DFT results

Task: estimate the r²SCAN with spin–orbit coupling result for valence-band holes in sodium trithiophosphate (No. 36) (remark: The holes are so heavy that they may hop rather than move in bands, which the calculation assumes).
Answer: (PF/τ)_max (300 K) 7.0 ×10¹⁰ W/(m K² s), (PF/τ)_max (600 K) 8.6 ×10¹⁰ W/(m K² s) and (PF/τ)_max (900 K) 9.0 ×10¹⁰ W/(m K² s)

Task: estimate the PBEsol with spin–orbit coupling result for Rh$_{2}$Sb (No. 62).
Answer: plasma frequency 2.5 eV, rms Fermi velocity √⟨v_F²⟩ 0.24 ×10⁶ m/s, D(E$_{F}$) including both spins 0.62 per eV per atom, total e–ph coupling constant 0.34, transport e-ph coupling strength (λ$_{tr}$) 0.35 and median phonon energy weighted by α_tr²F(ω)/ω 14 meV

Task: estimate the r2SCAN result for BaSc$_{2}$Si$_{3}$O$_{10}$ (No. 11).
Answer: static dielectric constant κ 10.2

Q: What does HSE06 with spin–orbit coupling give for electrons in the conduction band of BaSrZrSnO$_{6}$ (No. 216)?
A: The S (900 K, doping 1e+18 cm⁻³) is -686 μV K⁻¹, the S (900 K, doping 1e+19 cm⁻³) is -490 μV K⁻¹, the S (900 K, doping 1e+20 cm⁻³) is -310 μV K⁻¹ and the S (900 K, doping 1e+21 cm⁻³) is -171 μV K⁻¹.

Q: What does r2SCAN give for Al$_{3}$CrS$_{6}$ (No. 146) (remark: without LO-TO splitting)?
A: The highest optical phonon frequency at Γ is 415 cm⁻¹.

Q: What does r2SCAN give for KNb3O8 (Cmcm)?
A: The ε$_{inf}$ is 3.88, the phonon contribution to the static permittivity is 12.6, the refractive index (RI) is 1.97, the Δn is 0.224, the reflectivity below the band gap is 0.106 and the α$_{el}$ is 21.2 Å³ per formula unit.

Q: What does r2SCAN give for strontium peroxide (No. 15)?
A: The static dielectric constant κ is 8.3.

Task: estimate the r2SCAN result for strontium selenite (No. 62).
Answer: average volume per atom 15.3 Å³/atom
In experiments on SrSeO3 (P21/m), the volume is 15.29 Å³/atom (295 K, diffraction).